Calculated properties

Calculations on Cu3Zn4S6 (P3m1) with r2SCAN meta-GGA yield an average volume per atom of 18 Å3/atom.

Calculations on a (110)-oriented surface of BaPtSi3 (barium platinum silicide) (I4mm) with GGA-PBE yield a vacuum work function of 3.5 eV.

Calculations on CAN-type SiGeO4 with 9 CF2 bridges with our DFT code (rVV10) yield an ε(0) of 4.03, an Eb(H2O) of 37.5 kJ/mol and a density ρ of 2.49 g/cm^3.

With r2SCAN meta-GGA, we obtain for a (0001)-oriented ZnGeP2S6 surface (P-31c) an E_vac − E_VBM (semilocal DFT) of 5.81 eV and an E_vac − E_CBM (semilocal DFT) of 3.76 eV.

Calculations on the (110) InP substrate covered with 2 atomic planes of MgS followed by Ca with our DFT code (r2SCAN) yield an electron injection barrier of -0.305 eV.

With effective-mass theory with HSE06 parameters, we obtain for InP containing 1×10¹⁵ cadmium atoms per cm³ and subjected to +0.5% strain a ⟨r²⟩^(1/2) of 2.51 nm.

Calculations on LaPtP (lanthanum platinum phosphide) (I4_1md) with r2SCAN+rVV10 yield a ΔEf of -1.5 eV atom⁻¹.

With r2SCAN ΔSCF with a full core hole, we obtain for the H3CO-Si-Si-CH3 dimer structure (ε = +1%) a right-atom Si 2p BE shift of 0.23 eV.

With r2SCAN meta-GGA, we obtain for Ti2ON2 (Iba2) a ΔEf of -2.1 eV atom⁻¹.

Calculations on ZnBe2N2 (zinc beryllium nitride) (P-3m1) with HSE06 hybrid DFT yield a calculated bandgap energy of 4.7 eV.

Calculations on a (0001)-oriented surface of Ba-La-Cu compound Ba2La5Cu12 (P6/mmm) with r2SCAN meta-GGA yield an E_surf of 0.2 J m⁻².

With r2SCAN meta-GGA, we obtain for TmCu2ScS4 (P2/m) a density ρ of 5.18 g/cm^3 and an E_hull (compound itself excluded from the hull) of 21 meV per atom.

Calculations on the Y-Ru-Al compound Y2RuAl (Fm-3m) with r2SCAN meta-GGA yield an average volume per atom of 22 Å3/atom.

Calculations on three-coordinate F in the HfO2 layer of a HfO2 (2 nm)/SiO2 (1 nm) gate stack with an interface dipole of +0.4 V with our DFT code (r2SCAN, Freysoldt) yield a binding energy (BE) of 0.000 eV, a log10 Vt shift (mV) of -0.934, a log10(J_gate in A/cm2) of -2.36 and a log₁₀ of the random telegraph signal (RTS) noise in µV of 1.86.

Calculations on the Sc-Ni-Pb-Bi compound Sc2Ni2PbBi (P-4m2) with r2SCAN meta-GGA yield a density ρ of 8.62 g/cm^3, an E_hull (compound itself excluded from the hull) of -22 meV per atom, an energy of cohesion of 4.33 eV atom⁻¹ and a DOS at EF of 0.59 per eV per atom.

With VASP (PBEsol), we obtain for WS2 grown at 650 °C (anion share 0.3) with P at a doping level of 10^18.4 cm⁻³ (remark: an upper limit) a compensating charge density (log10 of the value in cm⁻³) of 12.

Calculations on Si:Ga ([Ga] = 10^20.21 cm⁻³) grown at 450 °C with VASP (PBEsol with hybrid band edges) yield a log₁₀ of the hole density in cm⁻³ of 20.07, an acceptor ionization energy of 0.0431 eV and a chemical potential excess over saturation of 0.695 eV.

With GGA-PBE, we obtain for a (110)-oriented surface of Ni3P (nickel phosphide) (Pm-3m) (different surface termination, without spin polarization) (remark: perhaps lowered by a distortion) an E_surf of 1.4 J m⁻².

Calculations on a (110)-oriented surface of HfPtGe (hafnium platinum germanide) (Pnma) with r2SCAN meta-GGA yield an E_surf of 1.8 J m⁻².

With r2SCAN meta-GGA, we obtain for BaAgAs (P-6m2) a ΔEf of -0.9 eV atom⁻¹.

Calculations on ⅔ H + ⅓ Cl on the C face of 3C-SiC(111) with HSE06 hybrid DFT yield an ionisation potential Ip of 6.16 eV and an electron affinity χ of 3.94 eV.

Calculations on LiInO2 (lithium indium oxide) (I4_1/amd) with r2SCAN+rVV10 yield an average volume per atom of 11 Å3/atom.

With r2SCAN meta-GGA, we obtain for YZnAsO (P4/nmm) a density ρ of 5.91 g/cm^3, an E_hull (compound itself excluded from the hull) of -27 meV per atom and an energy of cohesion of 4.86 eV atom⁻¹.

Calculations on CsLaCu2Sb2 (cesium lanthanum copper antimonide) (P-3m1) with r2SCAN meta-GGA yield a magnetic moment of 0.0 μ_B/atom.

Calculations on bismuthinite (Bi2S3) (Pnma) with r2SCAN meta-GGA yield a density ρ of 6.55 g/cm^3, an E_hull (compound itself excluded from the hull) of -83 meV per atom and an energy of cohesion of 3.11 eV atom⁻¹. When Bi2S3 (Pnma) is measured, the density is 6.73 g/cm³ and the cohesive energy is 2.89 eV per atom (heats of formation).

With GGA-PBEsol, we obtain for CoRh3Ir2P3 (Imm2) an average volume per atom of 13 Å3/atom.

Calculations on Nb2TeSe2O12 (C2) with HSE06+D3 yield a magnetic moment of 0.0 μ_B/atom.

Calculations on AlB2-type ThAl2 with r2SCAN+rVV10 yield a ΔEf of -0.5 eV atom⁻¹. When ThAl2 (P6/mmm) is measured, the formation enthalpy is -140 kJ/mol, or -0.485 eV/atom (298 K, direct synthesis calorimetry).

With PBE with harmonic solubility and trapping, we obtain for D in Rh–1000 ppm Ir at 175 °C a log10 of the apparent solubility constant in mol/(m³ Pa^(1/2)) of -3.12.

With VASP (PBEsol, Makov-Payne), we obtain for Sn in Al28Ga18In2N48 an ε(+/−) depth of -0.250 eV, an effective correlation energy U of 0.584 eV and an E_opt of 0.951 eV.

With DD-RSH-CAM, we obtain for TlCuThSe3 (thallium copper thorium selenide) (Cmcm) a calculated DD-RSH-CAM band gap of 2.34 eV.

With VASP (PBEsol with hybrid band edges), we obtain for SnS grown at 350 °C (anion share 1) with Na at a doping level of 10^19.05 cm⁻³ (remark: in holes, at the solubility limit) a base-10 logarithm of the doping limit per cm³ of 19.86.